Calculated properties

## O5 Ta2 in No. 65, -1.6% (001) biaxial strain
HSE06@PBE results
calculated smallest direct gap: 4.544 eV
expt.: unstrained O5 Ta2 (Amm2): band gap 4.0 eV (powder, diffuse reflectance)

## Li6NbAsO8 in P2, +3% uniaxial strain along [010], other dimensions held
DFT (PBEsol) results
calculated smallest direct gap: 3.348 eV

## Fe4 S2 Se1 Te1 in No. 187
MACE-MPA-0 (machine-learned potential) results
volume: 15.0 Å³ per atom

## Cu1 Ga1 Ni1 Pt1 in No. 216
DFT (PBE) results
density: 12.14 g/cm³
mean distance to the nearest neighbour: 2.581 Å
lattice constant a: 5.961 Å
mean distance from the Cu site to its 8 nearest neighbours: 2.581 Å